First-principles data

At the revPBE level, CeCu2Si2 [I4/mmm] (remark: in its own antiferromagnetic order) shows a total magnetic moment per atom of 0.00 μB per atom.
In the lab, AgF (Fm-3m) shows a band gap of 2.8 eV. According to hybrid DFT (HSE06), NaCl-type AgF (on the r2SCAN structure) has a calculated band gap of 1.36 eV.
According to vdW-DF-cx, B2 Co3 Lu1 [P6/mmm] has a spin moment at the Co site of 0.00 μ_B.
When CdP2 (P43212) is measured, the band gap is 2.06 eV (single crystal, 300 K). According to r2SCAN0, β-CdP2 [P43212] has a calculated band gap of 2.92 eV.
Measurements on BaS (Fm-3m) find a smallest direct gap of 3.94 eV (NaCl structure, 2 K, at X). At the DD-RSH-CAM with spin-orbit coupling level, rock-salt BaS [Fm3̄m] (on the r2SCAN+rVV10 structure) shows a calculated smallest direct gap of 3.93 eV.
According to DFT (r2SCAN), monoclinic Li2ZrO3 [C2/c] has a V/N of 10.1 Å^3/atom.
At the r2SCAN+D4 level, matlockite-type BaClF shows a calculated band gap of 5.94 eV.
According to BEEF-vdW, La3 Ni1 [Pnma] has a V/N of 30.8 Å^3/atom.